PBE run on PdPtF6 (R-3) finished: E_f = -1.2 eV atom⁻¹
LDA run on ZrTiBr₃Cl₃ (P31m), neutral Ti interstitial (Tiᵢ), 24 atoms/cell finished: electronic density of states near the Fermi level (within about 0.4 eV) = 0.582 states/eV per atom, DOS spin polarization near EF = 56.11 %, total magnetization of the cell = 5.12 μB, largest single-site spin moment (m_max) = 1.781 μB
PBEsol run on LaNi₂Ge₂ (Fmmm) (remark: doubtful) finished: electronic density of states near the Fermi level (within about 0.4 eV) = 0.745 states/eV per atom
PBE+D3(BJ) run on Pt₃S₂Se₄ (C2/m), two-dimensional (2D) nanosheet, 1 layer thick finished: cleavage energy = 0.6 J/m^2
LDA run on rock salt LaSe (Fm3̄m) finished: electronic density of states near the Fermi level (within about 0.4 eV) = 0.532 states/eV per atom
r²SCAN run on SnCSi4 (P2/c) (remark: doubtful: it includes the strain energy of another functional's geometry) finished: energy relative to the composition-weighted average of SnSi₂ and CSi₂ in their I41/amd forms = 122.2 meV/atom
r²SCAN run on Li2CdMn3O8 (R-3m) finished: theoretical largest gap near EF = 1.730 eV, theoretical energy separation between the highest filled and lowest empty states = 1.730 eV
PBE run on BaCaCd₄Sb₄ (P2/m), Ga substituting for Cd (Ga_Cd) (7-fold site), with 25% gallium finished: electronic density of states near the Fermi level (within about 0.4 eV) = 0.200 states/eV per atom
rev-vdW-DF2 run on 1T-TaSe₂, two-dimensional (2D) nanosheet, N = 2 layers finished: work function Φ = 5.0 eV [observed: TaSe2 (P63/mmc): work function 5.5 eV (film, 4 layers, in-situ ultraviolet photoemission)]
LDA run on SnPbCr₂O₈ (Immm) finished: total magnetic moment per atom = 0.3 Bohr magnetons per atom
vdW-DF-C09 run on r-BN, two-dimensional (2D) nanosheet, N = 2 layers (remark: doubtful) finished: CBM depth below vacuum = 1.6 eV [observed: BN (cubic, F-43m): electron affinity -0.3 eV]
MACE-MPA-0 (machine-learned potential) run on TaNbN (P31m) finished: G_VRH = 98.81 GPa, VRH-averaged elastic modulus E = 265.1 GPa, elastic tensor component C11 = 426.1 GPa, elastic tensor component C12 = 206.8 GPa, elastic tensor component C13 = 217.1 GPa, elastic tensor component C33 = 379.5 GPa
PBEsol run on In₂Ga₃AlSb₅As (Cm) finished: mean atomic volume = 30 Å^3/atom
PBE run on In3GaSb4 (P-43m) (remark: doubtful: the pseudopotential, basis or grid may have caused an error) finished: highest Gamma-point phonon wavenumber of the calculated cell = 165.1 cm^-1
revPBE+D3(BJ) run on Bi6Se2STe6, sheet (remark: doubtful: it includes the strain energy of another functional's geometry) finished: ΔE_mix vs. isostructural 2D Bi₂SeTe₂ and 2D Bi₂STe₂ = 2.282 meV/atom
PBE+D3 run on ordered Mg₀.₇₅Cd₀.₂₅, slab model of the (111) surface, approx. thickness 8 Å, Hg instead of the outermost Cd finished: work function Φ = 3.9 eV
LDA run on In3GaO6 (R3), Al substituting for Ga, 1 in 4 (remark: doubtful: it includes the strain energy of another functional's geometry) finished: ΔE_sub = -2.9 eV
PBE+D3(BJ) run on MoTaS₄ (P6̄m2), neutral vacancy on the Mo sublattice (V_Mo), 24 atoms/cell finished: mean outward relaxation of the nearest neighbours around the defect = 0.039 Å, max. displacement of host atoms = 0.057 Å
PBEsol run on TiSnO₄ (Cmmm), (010) facet, 10.0 Å slab finished: ⟨dNN⟩ = 1.966 Å, height difference between the highest and lowest nuclei in the film = 8.997 Å, shortest interatomic distance = 1.849 Å
LDA run on CoNiCdGe (P4mm), (110) surface, 6.0 Å film finished: theoretical energy band gap = 0.0 eV
HSE06@PBE run on InS, sheet finished: CBM depth below vacuum = 4.2 eV
PBE run on ordered Ta₀.₅Nb₀.₅C (C2/m), (100) facet, 15.7 Å slab finished: ⟨dNN⟩ = 2.176 Å, height difference between the highest and lowest nuclei in the film = 13.54 Å, shortest interatomic distance = 2.064 Å
r²SCAN run on Bi2ScSbSe2Te4, neutral Te vacancy (next to 1 Sb and 2 Sc) in a sheet, 20-atom cell, from the pure elements (remark: doubtful: it includes the strain energy of another functional's geometry) finished: E_f = 2.3 eV
PBEsol run on zinc-blende GaP (F-43m), (110) surface, 15.6 Å film finished: E_vac − E_VBM = 5.2 eV [observed: ionisation energy 6.01 eV ((110) face)]
SevenNet-l3i5 (machine-learned potential) run on SrCaScRuO₆ (R3) finished: energy relative to the composition-weighted average of Sr₂ScRuO₆ and Ca₂ScRuO₆ in their R3̄ forms = 7.233 meV/atom
PBEsol run on ScInGa₂O₆ (R3), Zn substituting for Ga (Zn_Ga) (site 2 of 2), with 12.5% zinc finished: theoretical largest gap near EF = 2.649 eV, theoretical energy separation between the highest filled and lowest empty states = 0.000 eV
PBE run on Pt₂Ni₃, slab model of the (100) surface, roughly 8 Å in thickness, a {211} face of the cubic parent, outermost platinum substituted with palladium finished: work function Φ = 4.9 eV
PBEsol run on GaAl4As4Sb (R3m) finished: a-axis length = 4.076 Å, length of lattice vector c = 49.92 Å
PET-OMAD-S (machine-learned potential) run on Ir4AlGa3 (Im-3m) finished: polycrystalline transverse sound velocity = 2.284 km s⁻¹, Debye temperature from elastic constants = 319.5 K
rVV10 run on 2H-SnS₂ (P3̄m1), two-dimensional (2D) nanosheet, N = 3 layers finished: E_vac − E_VBM = 6.8 eV [observed: SnS2 (P-3m1): ionisation energy 6.44 eV (single crystal, 300 K, slight surface contamination, possible band bending, XPS)]
HSE06 run on tetragonal LaVO₄, (110) facet, 7.9 Å slab finished: E_vac − E_VBM = 8.1 eV
PBEsol run on CsTlClI (P4mm), (110) facet, 10.2 Å slab finished: ⟨dNN⟩ = 3.133 Å, height difference between the highest and lowest nuclei in the film = 6.825 Å, shortest interatomic distance = 2.831 Å